Calculated properties

With HSE, we obtain for In7GaAsSb7 in P1 a calculated largest gap near EF of 0.248 eV and a calculated gap between the highest occupied and lowest unoccupied levels of 0.248 eV.
Calculations on 4H diamond (C) with non-SCC DFTB+LJ (tight binding) yield an average volume per atom of 5.8 Å³ per atom. Experiment gives C (Fd-3m) a volume of 5.67 Å³/atom (293 K, diffraction).
With GGA-PBEsol, we obtain for Sn3SiC4 in P-43m a harmonic average of the effective mass of holes over crystal directions of 0.500 mₑ, a Voigt–Reuss–Hill shear modulus of 101.9 GPa, a Young's modulus (Voigt–Reuss–Hill average) of 250.5 GPa, a highest Γ-point phonon frequency of the simulation cell of 691.4 cm⁻¹, a mixing energy relative to SiC and SnC in the F-43m structure of 61.16 meV/atom and a VRH Poisson's ratio of 0.229.
Calculations on the (11-20) facet of AgInSSe in R3m (slab thickness = 5.8 Å) with GGA-PBEsol yield a γ_surf of 0.67 J/m2.
Calculations on ZrSnO4 in P2_1/c with GGA-PBEsol yield a Voigt–Reuss–Hill shear modulus of 96.67 GPa, a Young's modulus (Voigt–Reuss–Hill average) of 254.0 GPa, a VRH Poisson's ratio of 0.314, an isotropic aggregate VP of 7.318 km/s, a speed of sound (shear waves, polycrystal) of 3.813 km/s and an elastic-constant Debye temperature TD of 564.4 K.
With GGA-PBE, we obtain for the (001) facet of Ge2Si3 in C2/m (10.6 Å layer with hydrogen surface passivation) (remark: doubtful: it includes the strain energy of another functional's geometry) a surface energy γ relative to the bulk crystal and gas-phase H2 of 0.453 J/m2.
Calculations on a neutral palladium monovacancy (site 1 of 2) in Pd2Zn in Pnma (24-site supercell, μ_Pd at the Pd-rich limit) with PET-OMat-S (machine-learned potential) yield an energy of formation of 1.28 eV.
With WC, we obtain for W2CrMoO12 in Pmm2 a highest Γ-point phonon frequency of the simulation cell of 1061 cm⁻¹.